First-principles data

[PET-OMat-S (machine-learned potential)] ZrTi3MoN5 [R3m], -1.6% biaxial strain in the (0001) plane: volume per atom = 10 Å³ per atom
[PBE+U] Eu3Co6Sn5 [Immm]: formation enthalpy = -0.2 eV atom⁻¹
[DFT-PBEsol] tetragonal TiSi5N8 [I-4]: density = 3.541 g/cc, average nearest-neighbor distance ⟨d_NN⟩ = 1.752 Å, lattice constant a = 6.559 Å, c-axis lattice parameter = 6.548 Å, average distance from the Ti site to its 4 nearest neighbors = 1.880 Å
[RPBE] anatase-type ZrO2 [I41/amd]: frequency of the lowest Γ-point optical mode (negative values denote imaginary frequencies) = 130.9 1/cm, ε_∞ (isotropic average) = 4.419, direction-averaged n(0) = 2.102, birefringence (n_e − n_o) = -0.048 [observed: ZrO2 (phase not stated): electronic permittivity = 4.8 (from refractive index squared), refractive index = 2.2 (mean index), size of the birefringence = 0.07]
[DFT-PBEsol] rhombohedral LiMn4O8 (lithium manganese oxide) [R-3m]: magnetic moment per atom = 0.8 μB/atom
[DFT-PBEsol] tetragonal ordered Ba0.5Sr0.5Cl2 [P4/mmm]: elastic stiffness coefficient c33 = 64.45 GPa, elastic stiffness coefficient c44 = 9.73 GPa, VRH Poisson's ratio = 0.332, longitudinal acoustic velocity (polycrystalline average) = 3.964 km s⁻¹, transverse sound velocity v_t of the polycrystalline aggregate = 1.989 km s⁻¹, elastic-constant Debye temperature T_D = 214.2 K
[DFT-PBE] orthorhombic BiK4AsO5 [Amm2]: density = 3.468 g/cc, average nearest-neighbor distance ⟨d_NN⟩ = 2.238 Å, lattice constant a = 6.392 Å, unit-cell parameter b = 4.175 Å, c-axis lattice parameter = 18.67 Å, average distance from the As site to its 2 nearest neighbors = 1.751 Å
[DFT-PBEsol] CaF2-type CoSi2: volume per atom = 12 Å³ per atom [observed: volume = 12.87 Å³/atom (diffraction)]
[SevenNet-0 (machine-learned potential)] monoclinic InBAl2As4 [Pm], -2.4% uniaxial strain along [100]: volume per atom = 22 Å³ per atom
[LDA+U] CsRbMnHgF6 [I-4m2]: magnetic moment per atom = 0.3 μB/atom
[DFT-PBE] tetragonal HfZr2TaN4 (hafnium zirconium tantalum nitride) [P4mm], on the lattice of HfZr2VN4: average nearest-neighbor distance ⟨d_NN⟩ = 2.218 Å, average distance from the Ta site to its 6 nearest neighbors = 2.242 Å
[DFT-PBE] cubic RuCuAl intermetallic [F-43m], +3% biaxial strain in the (111) plane, other dimensions held: frequency of the lowest Γ-point optical mode (negative values denote imaginary frequencies) = 176.0 1/cm
[DFT-PBE] BN, free-standing 2D crystal: valence band maximum below the vacuum level = 5.8 eV
[DFT-PBEsol] tetragonal Cd2SO [P4/mmm]: volume per atom = 17 Å³ per atom
[DFT-PBEsol] wurtzite CdO: lattice constant a = 3.638 Å, c-axis lattice parameter = 5.687 Å, density = 6.543 g/cc, average nearest-neighbor distance ⟨d_NN⟩ = 2.192 Å, minimum first-shell distance around Cd = 2.192 Å, first-shell Cd bond distance (max.) = 2.215 Å [observed: CdO (Fm-3m): density = 8.3 g/cm³]
[WC] tetragonal MnFe2PdNi8 intermetallic [P4mm]: magnetic moment per atom = 1.2 μB/atom